First-principles data

Crystal & Space group & Case & Theory & Remark & Result & experiment \\
\hline
ordered Hf0.25Zr0.25Ti0.5S2 & #10 & vanadium dopant on a titanium site (site 1 of 2), on 1 of 4 sublattice sites & PBE+D3(BJ) & - & cell parameter a 6.034 Å; length of lattice vector b 3.484 Å; lattice constant c 11.23 Å; mean dopant-site bond length (CN = 6) 2.402 Å; lattice volume change on a per-atom basis -1.262 % & - \\
beta1-ZnPd & - & - & LDA & doubtful: it includes the strain energy of another functional's geometry & formation enthalpy -0.54 eV/atom & - \\
PbBr2 & #136 & (100) slab, slab thickness = 10.6 Å & HSE06@PBE & doubtful: the step to a band edge, which was taken from another method's bands, may not hold here & computed energy band gap 3.29 eV & bulk PbBr2 (Pnma): band gap 4.1 eV (8 K, two-photon excitation spectroscopy) \\
ordered MoS0.75Te1.25 & #156 & selenium dopant on a tellurium site (Se_Te) (site 1 of 5), on 1 of 15 sublattice sites & rev-vdW-DF2 & - & cell parameter a 3.383 Å; mean dopant-site bond length (CN = 3) 2.553 Å; lattice volume change on a per-atom basis -0.774 % & - \\
Zn3Au2Cu7 & #150 & - & PBE & - & DOS near EF (about ±0.4 eV) 0.293 states/eV per atom; E_mix (ref. Cu3Zn and Au3Zn, both P-6m2) -14.17 meV per atom & - \\
Ba2SiGeO6 & P21 & - & rigid-ion Morse (force field) & - & Hill shear modulus 18.78 GPa; VRH Young's modulus 48.12 GPa; largest normal-mode wavenumber at the simulation cell's Brillouin-zone center 954.3 cm⁻¹; E_mix (ref. BaGeO3 and BaSiO3, both P212121) 2.663 meV per atom; Poisson's ratio (Voigt–Reuss–Hill average) 0.281; polycrystalline longitudinal elastic wave velocity vl 3.667 km s⁻¹ & - \\
CsCl-type HgLi & #221 & neutral lithium on the mercury site (Li_Hg), 32-atom host supercell & PBEsol & - & average displacement of first-nearest-neighbor atoms away from the defect site 0.068 Å; largest displacement magnitude among host-lattice atoms 0.068 Å & - \\
spinel Al2ZnSe4 & - & - & SevenNet-l3i5 (machine-learned potential) & - & mean atomic volume 21.8 Å³/atom & Al2ZnSe4 (I-4): volume 23.58 Å³/atom (diffraction) \\
MoTaSe4 & #12 & freestanding sheet, 3 monolayers & r2SCAN & - & DOS near EF (about ±0.2 eV) 0.538 states/eV per atom & - \\
ordered Mg0.5Hg0.5S & #160 & (11-20) slab, slab thickness = 8.3 Å & revPBE & - & computed minimum direct energy gap 1.771 eV & - \\
CdPdHf4 & #12 & (100) slab, slab thickness = 11.8 Å & PBEsol & - & electron work function 3.43 eV & - \\
marcasite FeS2 & - & neutral sulfur vacancy (V_S), 24-atom host supercell & r2SCAN & - & computed largest gap near EF 0.344 eV; computed energy gap between occupied and unoccupied states 0.344 eV & - \\
Ga2MnTi & #47 & (110) slab, slab thickness = 4.4 Å & PBEsol & - & magnetic moment 0.74 μ_B/atom & - \\
YNi2B2C & I4/mmm & (100) surface, 7.0 Å film & PBEsol & - & electron work function 4.18 eV & - \\
Pt2HfSeTe5 & #156 & phosphorus dopant on a tellurium site (P_Te) (site 4 of 5), on 1 of 20 sublattice sites & optB88-vdW & - & DOS near EF (about ±0.4 eV) 0.304 states/eV per atom & - \\
PbF2 & - & (001) thin film, with a thickness of about 8 Å & HSE06 & - & computed minimum direct energy gap 5.773 eV & - \\
WP & #109 & - & PBEsol & - & DOS near EF (about ±0.2 eV) 0.527 states/eV per atom; average Fermi velocity 4.821 10⁵ m/s & - \\
Cu3Sn & P63/mmc & Zn substituting for Sn, 1 in 6 & PW91 & - & DOS near EF (about ±0.4 eV) 0.282 states/eV per atom & - \\
ZnBeO2 & #156 & lithium dopant on a zinc site (Li_Zn), on 1 of 9 sublattice sites & PBEsol+D3 & doubtful: it includes the strain energy of another functional's geometry & substitution energy -0.09 eV & - \\
ordered Al0.5In0.5P & #115 & - & HSE06 & doubtful: it includes the strain energy of another functional's geometry & E_mix (ref. AlP and InP, both F-43m) 14.98 meV per atom & - \\
AuSb2GaTe5 & #156 & - & r2SCAN+rVV10 & - & DOS near EF (about ±0.4 eV) 0.376 states/eV per atom & - \\
Ta2N & #162 & - & LDA & - & DOS near EF (about ±0.4 eV) 0.372 states/eV per atom & - \\
ordered NiSi0.5Ge0.5 & #26 & (010) slab, slab thickness = 5.8 Å & RPBE & doubtful: it includes the strain energy of another functional's geometry & surface energy σ 1.67 J/m2 & - \\
Hf2CN & P-3m1 & - & r2SCAN+SOC & - & computed energy band gap 0.00 eV & - \\
ordered Hf0.5Zr0.5SeTe & #12 & freestanding sheet, 2 monolayers & rev-vdW-DF2 & - & cleaving energy 0.34 J/m2 & - \\
Mo & Im-3m & (110) surface, 4.4 Å film & PBE & - & electron work function 3.92 eV & work function 4.95 eV ((110) face) \\
ordered AlP0.5As0.5 & #160 & (11-20) slab, slab thickness = 6.0 Å & PET-OMAD-S+D3(BJ) (machine-learned potential) & - & surface energy σ 1.19 J/m2 & - \\
hexagonal GaS & - & freestanding sheet, 1-layer slab & PBE+D3 & doubtful & reciprocal of the direction-averaged inverse hole effective mass 3.210 m_0 & - \\
VMoN2 & P-3m1 & (10-10) surface, 7.3 Å film & r2SCAN & doubtful: it includes the strain energy of another functional's geometry & surface energy σ 2.33 J/m2 & - \\
Ba2N & #166 & (11-20) slab, slab thickness = 3.9 Å & LDA & doubtful & DOS near EF (about ±0.2 eV) 0.269 states/eV per atom & - \\
low quartz (SiO2) & - & aluminum dopant on a silicon site (Al_Si), on 1 of 9 sublattice sites & PBE+D3 & - & cell spin magnetic moment 1 μ_B; maximum site-projected spin moment 0.224 μ_B & - \\
Al3As2Sb & Cm & neutral Sb-on-Al antisite (next to 3 As and 1 Sb), 30-atom cell & HSE06@PBE & doubtful & computed largest gap near EF 0.901 eV & - \\